Calculated properties

At the DFT-r2SCAN level, La$_{12}$NiAuIn$_{4}$ [P$\bar{6}$2m] shows a density of states within about 0.4 eV of the Fermi level of 1.115 states/eV per atom. According to MS0, La$_{4}$PtSeS$_{2}$ [P2/m] has a density of states within about 0.4 eV of the Fermi level of 0.652 states/eV per atom. At the HSE12s+SOC level, Cu3Ag6In2 [C2/m] (on the lattice of Au3Ag6In2) shows a density of states within about 0.4 eV of the Fermi level of 0.246 states/eV per atom. According to DFT (LDA), TiCoSi [Pnma] (at 4 GPa) has a density of states within about 0.4 eV of the Fermi level of 0.754 states/eV per atom. At the DFT-PBEsol level, Sb3Ga3N5As [P3m1] (on the lattice of In3Ga3N5As) shows a density of states within about 0.4 eV of the Fermi level of 0.328 states/eV per atom. At the DFT-HSE06 level, IrGe4 [P3121] (-4.5% biaxial strain in the (0001) plane, other dimensions held) shows a density of states within about 0.4 eV of the Fermi level of 0.194 states/eV per atom, an energy relative to the unstrained cell of 72.77 meV/atom and a mean in-plane stress, positive in tension of -16.56 GPa. At the MS0 level, Co5NiSe8 [F-43m] (on the lattice of Co5NiS8) shows a density of states within about 0.4 eV of the Fermi level of 0.437 states/eV per atom. At the DFT-r2SCAN level, HfTaNb$_{2}$Ni$_{4}$Si$_{8}$ [I4mm] (in the ferromagnetic phase) shows a density of states within about 0.4 eV of the Fermi level of 0.430 states/eV per atom, a spin polarisation near the Fermi level of -16.39 % and a largest spin moment on one atom of 0.429 μB. According to DFT-PBEsol, Ca$_{2}$Ni$_{6}$Cu$_{3}$Ag [Imm2] (uniaxial strain ∥ [001]: +1.5%, transverse dimensions constant) has a density of states within about 0.4 eV of the Fermi level of 1.025 states/eV per atom, an energy relative to the unstrained cell of 1.791 meV/atom and a uniaxial stress, positive in tension of 2.753 GPa. At the revTPSS level, CrRh$_{2}$Pb [I4/mmm] shows a density of states within about 0.4 eV of the Fermi level of 0.534 states/eV per atom and a largest spin moment on one atom of 2.934 μB. At the DFT-HSE06 level, ordered SnSe$_{0.5}$S$_{1.5}$ [Pmc2$_{1}$] shows a density of states within about 0.4 eV of the Fermi level of 0.035 states/eV per atom. At the DFT (LDA) level, Mg4Pd3Cu [Cmmm] shows a density of states within about 0.4 eV of the Fermi level of 0.355 states/eV per atom. According to WC, MnAl$_{2}$Ga [P6$_{3}$/mmc] (ferromagnetic alignment) has a density of states within about 0.4 eV of the Fermi level of 0.722 states/eV per atom, a spin polarisation near the Fermi level of -60.60 % and a largest spin moment on one atom of 1.220 μB. According to SOGGA, MnNi5Ga6 [Immm] (remark: not the ground state) has a density of states within about 0.4 eV of the Fermi level of 0.556 states/eV per atom, a spin polarisation near the Fermi level of -4.13 % and a largest spin moment on one atom of 1.835 μB. At the DFT-r2SCAN level, NbWIr$_{6}$ [P$\bar{3}$m1] shows a density of states within about 0.4 eV of the Fermi level of 0.454 states/eV per atom. At the LDA (VWN) level, UPd2Si2 [I4/mmm, No. 139] shows a density of states within about 0.4 eV of the Fermi level of 1.551 states/eV per atom and a largest spin moment on one atom of 1.807 μB. Experimentally, UPd2Si2 (I4/mmm) has an ordered moment of 2.2 μB (for U, give or take 0.1, at 5 K, by neutron diffraction, on a single crystal).